Computed values

CrI2Cl (C2/m), (001) surface
functional: r²SCAN+rVV10
VBM depth below vacuum: 6.2 eV

Fe1 Li3 N2 (Ibam)
functional: r2SCAN
net magnetization: 0.0 Bohr magnetons per atom

(10-10) Hf2SnN MAX phase surface (P63/mmc)
functional: PBEsol
E_surf: 1.4 J/m²

(101) Al1 Nd1 Pt2 Si1 surface (P4/nmm)
functional: r2SCAN
workfunction: 3.3 eV

HgCdAsBr (Pmma)
functional: r²SCAN+rVV10
net magnetization: 0.0 Bohr magnetons per atom

Ag2CdSnTe2Se2 (Fmm2)
functional: r²SCAN+rVV10
net magnetization: 0.0 Bohr magnetons per atom

Ba3InN (C2/m)
functional: r2SCAN
B0: 20 GPa

In3 La7 (Cmmm)
functional: r²SCAN+rVV10
density: 6.87 g cm⁻³
energy above the lowest-energy combination of other phases: 40 meV per atom
cohesive energy: 4.17 eV atom⁻¹
N(EF): 1.13 per eV per atom

Pt7InGe2 (I4/mmm), (001) surface, slab: large
functional: RPBE
ΔE_H (RPBE): -0.35 eV
OOH adsorption energy (RPBE): 3.35 eV
relative adsorption energy Ead(H) − Ead(OOH) at the RPBE level: -3.71 eV

Ag2 Be1 Ge1 S4 (I-4)
functional: r²SCAN+rVV10
net magnetization: 0.0 Bohr magnetons per atom

Cu2ZnSiTe2Se2 (C2), (210) surface
functional: r²SCAN+rVV10
E_surf: 0.6 J/m²

Ca2InAsN4 (Pmn21)
functional: a calculation of effective masses (r²SCAN on HSE06's structure, without spin-orbit coupling)
electron DOS mass: 0.25 m0
density of states effective mass of holes mdh: 6.10 m0
⟨mh*⟩: 3.86 m0
minimum energy separation to the next conduction band for states near the CBM: 1.63 eV
smallest principal value of the conduction-band effective mass tensor: 0.16 m0
maximum directional electron effective mass: 0.33 m0

Ge1 Mg2 P4 Sn1 (I-4)
functional: r²SCAN with spin-orbit coupling
valley splitting at the valence band maximum (r2SCAN): 0.000 meV

Mg2 O3 V1 (P-3m1)
functional: r2SCAN
heat of formation: -2.7 eV atom⁻¹

MgMoN2 (P63/mmc)
functional: r²SCAN+rVV10
density: 6.19 g cm⁻³
cohesive energy: 5.11 eV atom⁻¹
N(EF): 0.335 per eV per atom

(001) Al1 Li1 O4 Zr1 surface (Imma)
functional: r2SCAN
E_surf: 1.1 J/m²

(10-10) Ga1 N2 Ti3 surface (P63/mmc)
functional: r2SCAN
Ead (intact H2O, r2SCAN): -0.80 eV

Au3 Ba6 Rh1 (P21/c)
functional: r2SCAN
net magnetization: 0.0 Bohr magnetons per atom

ordered ZnTe0.2Se0.8 (I-4m2)
functional: r²SCAN+rVV10
density: 5.42 g cm⁻³
energy above the lowest-energy combination of other phases: 14 meV per atom
cohesive energy: 2.91 eV atom⁻¹

Ca3WO6 (P21/c)
functional: r2SCAN
mean atomic volume: 13 Å^3/atom
experiment: volume = 12.91 Å³/atom (diffraction)

Ba3 Rh2 Zn7 (I4/mmm)
functional: r2SCAN
B0: 44 GPa

O4 Pr1 Sb1 (P21/c)
functional: r²SCAN+rVV10
remark: 4f moments left out
net magnetization: 0.0 Bohr magnetons per atom

G-La2Si2O7
functional: r²SCAN+rVV10
elongation of the equilibrium crystal habit: 1.11
equilibrium crystal shape (ECS) flatness: 1.35
Wulff area fraction of the main facet family: 21 %
area-weighted mean surface energy from the Wulff construction: 1.25 J/m²
nanoparticle formation energy (size 5 nm): -3.383 eV atom⁻¹
Wulff shape sphericity Ψ: 0.921

Sc2CoCuSn2 (P3m1)
functional: r2SCAN
shear modulus: 55 GPa
elastic modulus (E): 136 GPa

CsCl-type CsAu
functional: r2SCAN
mean atomic volume: 39 Å^3/atom
experiment: volume = 38.60 Å³/atom (293 K, diffraction)

Hf6CN2 (P-31m), dilute Cu solute
functional: r2SCAN
Cu solution enthalpy at saturation: 2.30 eV
volume change per Cu solute atom: 8.6 Å3
ΔH_sol(saturation) − ΔH_sol(elemental reference): 0.54 eV

(100) F5 Na1 Sn1 surface (C2/c)
functional: the study of adsorption in HSE06 (starting from r²SCAN's structures)
HSE06 adsorption energy of CO: -0.173 eV

Ba1 N2 Zr1 (P4/nmm)
functional: r²SCAN, harmonic
r2SCAN frequency of the lowest optical mode at Γ (negative values denote imaginary frequencies): 78 cm⁻¹
highest Γ-point phonon frequency without LO-TO splitting (r2SCAN): 713 cm⁻¹
lowest phonon frequency at cell-doubling wave vectors from r2SCAN (negative values denote imaginary modes): 45 cm⁻¹
frequency of the most unstable phonon mode from r2SCAN (negative, or 0 if all modes are stable): 0 cm⁻¹
highest r2SCAN phonon frequency: 746 cm⁻¹
first moment of the normalized r2SCAN phonon density of states: 289 cm⁻¹

(110) B20 CoSi surface (P213), no spin
functional: PBEsol
E_surf: 2.4 J/m²

(010) Ge2 Li2 O5 surface (Ccc2)
functional: r2SCAN
VBM depth below vacuum: 6.7 eV

Ir1 Li1 O4 (P21/c)
functional: r2SCAN
shear modulus: 58 GPa
elastic modulus (E): 143 GPa

hcp Hf (P63/mmc)
functional: r2SCAN
remark: −0.09 eV and +0.14 eV on other faces
r2SCAN adsorption energy of N relative to that of O: 0.581 eV